| Crystal | Space group | measured | Functional | Result |
|---|---|---|---|---|
| InZr₂Sc | I4/mmm | - | r²SCAN+rVV10 | magnetization M 0.0 Bohr magnetons per atom |
| black dioptase (CuSiO3) | R-3 | band gap 3.52 eV (dehydrated dioptase, powder, 300 K, UV-VIS reflectance) | r²SCAN+U | theoretical band gap 2.6 eV |
| alpha-As₂Te₃ | C2/m | density 6.25 g/cm³ (monoclinic) | r²SCAN+D4 | crystal density 5.98 g/cc; energy above the convex hull of competing phases -3 meV/atom |
| C15 Ir₂Sc | Fd3̄m | - | DFT (r2SCAN) | crystal density 14.32 g/cc; energy above the convex hull of competing phases 37 meV/atom; E_coh 6.90 eV/atom; D(EF) 0.61 per eV per atom |
| Nb₂SrO₄ | Pbcm | - | r²SCAN+rVV10 | crystal density 6.02 g/cc; energy above the convex hull of competing phases -23 meV/atom; E_coh 6.78 eV/atom |
| Al₂ZnSi | P4/mmm | - | Meep, on r²SCAN+rVV10 | dense-line contrast of the mask 93.4 %; reticle-induced offset in best focus between two pitches 19.2 nm |
| Co₃Th₄Sb₈ | P4̄2m | - | r²SCAN+rVV10 | B0 94 GPa |
| Nb₃LaSr₃O₁₂ | R3 | - | r²SCAN with the gap of HSE06, with independent particles | film k at 365 nm 0.00; film RI at 365 nm 2.26 |